vdW-DF2 predicts that neodymium nitride in Fm3̄m, cubic has a formation energy per atom of -1.5 eV per atom. In the lab, it shows a formation enthalpy of -327 kJ/mol (rock salt).
optB86b-vdW gives triiron silicide in Fm3̄m, cubic an aggregate shear modulus of 103 GPa, a Young's modulus (isotropic average) of 269 GPa, an isotropic Poisson ratio ν of 0.304, a second-order elastic constant C11 of 307 GPa, a second-order elastic constant C12 of 190 GPa and a second-order elastic constant C13 of 190 GPa. Measurements on it find a shear modulus of 88 GPa (experimental value quoted from Rausch and Kayser), a Young's modulus of 228 GPa (experimental value quoted from Rausch and Kayser), a C11 of 232 GPa (single crystal, 293 K, ultrasonic) and a C12 of 156.27 GPa (DO3).
BLYP gives natalyite (NaVSi₂O₆) an aggregate shear modulus of 66.3 GPa, a Young's modulus (isotropic average) of 166 GPa, an isotropic Poisson ratio ν of 0.250, a second-order elastic constant C11 of 194 GPa, a second-order elastic constant C12 of 80.6 GPa and a second-order elastic constant C13 of 48.3 GPa.
SCAN gives α-bismuth oxide a vL of 3.42 km/s, a shear wave velocity of 1.91 km/s and a Debye temperature θD of 246 K. In experiments on Bi2O3 (P21/c), the Debye temperature is 316 K (α).
B3LYP predicts that zinc-blende aluminum nitride has an a of 4.385 Å. In the lab, it shows a = 4.38 Å (zincblende, metastable polytype).
DFT-LDA predicts that AgAsSe₂ in R3̄m, rhombohedral has an a of 3.840 Å and a lattice parameter c of 18.763 Å. Experimentally, it has a = 3.915, c = 20.376 Å (diffraction).
r2SCANh predicts that InGaO₃ II has a volume per atom of 11 A^3/atom. In the lab, InGaO3 (P63/mmc) shows a volume of 11.42 Å³/atom (diffraction).
revTPSS gives Co2FeSi in Fm-3m a formation energy per atom of -0.5 eV per atom. As measured, it has a formation enthalpy of -154 kJ/mol (powder, 298 K, high-temperature direct synthesis calorimetry).
r2SCAN+D4 gives α-TiPt an a of 4.584 Å, a lattice constant b of 2.768 Å and a lattice parameter c of 4.841 Å. When TiPt (Pmma) is measured, a = 4.59 Å (powder, X-ray diffraction, on the paper's own axes).
DFT (PBE) predicts that hexagonal sodium antimonide has a formation energy per atom of -0.4 eV per atom. In experiments on it, the formation enthalpy is -47.2 kcal/mol (Na3Bi type, 298 K).
DFT (PBEsol) gives zircon-type ZrSiO₄ an electronic contribution to the dielectric constant of 4.20. In experiments on it, the electronic permittivity is 3.84 (zircon, at optical frequencies, approximate).
DFT (PBEsol) gives CdI2-type germanium diiodide in P3̄m1, trigonal an a of 4.195 Å and a lattice parameter c of 6.910 Å. In experiments on it, a = 4.249 Å (CdI2 type).